DFT results

## trigonal CsAg₃O₂ (space group P3̄m1)
DFT-PBEsol results
calculated direct band gap: 1.521 eV

## cubic CdTaO₃ (space group Pm3̄m), using the HgTaO₃ cell parameters
DFT-PBEsol results
density of states within about 0.2 eV of the Fermi energy: 0.378 states/eV per atom

## LaBN2 (space group P-1), -1.5% biaxial strain in the (010) plane
DFT-PBEsol results
calculated energy band gap: 2.10 eV

## FeB2 (space group P6/mmm), +2.4% uniaxial strain along [0001]
DFT-PBEsol results
net magnetization: 0.22 μB per atom

## orthorhombic ZrWO₅ (space group Pmm2), at 5 GPa
HSE06@PBE results
calculated direct band gap: 2.891 eV

## monoclinic Ti₄W₃IrSi₈ (space group Pm), at 8 GPa
PET-OMAD-S (machine-learned potential) results
average volume per atom: 13.5 Å3/atom

## hexagonal TiReS₂Se₂ (space group P6̄m2)
rev-vdW-DF2 results
average volume per atom: 19.8 Å3/atom

## InGa3O6 (space group R3), -1.2% biaxial strain in the (0001) plane
PBE+D3(BJ) results
calculated direct band gap: 2.362 eV
measured: In0.5Ga1.5O3 (alloy, monoclinic beta-Ga2O3 type (dominant), C2/m): band gap = 4.55 eV (film)

## cubic Li₃Zn (space group Fm3̄m)
DFT-PBE results
density of states within about 0.2 eV of the Fermi energy: 0.450 states/eV per atom
average v_F: 7.520 10⁵ m/s
Voigt–Reuss–Hill shear modulus: 8.88 GPa
aggregate Young's modulus Y (VRH): 23.74 GPa
elastic constant C11: 26.85 GPa
elastic constant C12: 22.82 GPa

## cubic MnS (space group Fm3̄m)
PET-OMat-S (machine-learned potential) results
remark: not the ground state
average volume per atom: 15.4 Å3/atom
measured: volume = 17.82 Å³/atom (diffraction)

## hexagonal FeAs (space group P6₃/mmc), input structure in space group P63/mmc
WC results
net magnetization: 0.48 μB per atom

## tetragonal B₁₂PbGe (space group P4/mmm)
DFT (LDA) results
remark: doubtful
directionally averaged hole effective mass (harmonic mean): 0.402 m0

## trigonal TiMo₃Se₃Te₅ (space group P3m1), +3% (0001) biaxial strain
rev-vdW-DF2 results
average volume per atom: 24.8 Å3/atom

## rhombohedral ScGaZnO₄ (space group R3m)
DFT-PBEsol results
electron effective mass m*: 0.33 m0

## tetragonal ordered MgS₀.₅Se₀.₅ (space group P4̄m2)
CHGNet 0.3.0 (machine-learned potential) results
average volume per atom: 25.1 Å3/atom

## galena (PbS) (space group Fm-3m)
HSE06@PBE results
calculated energy band gap: 0.81 eV
measured: band gap = 0.41 eV (direct)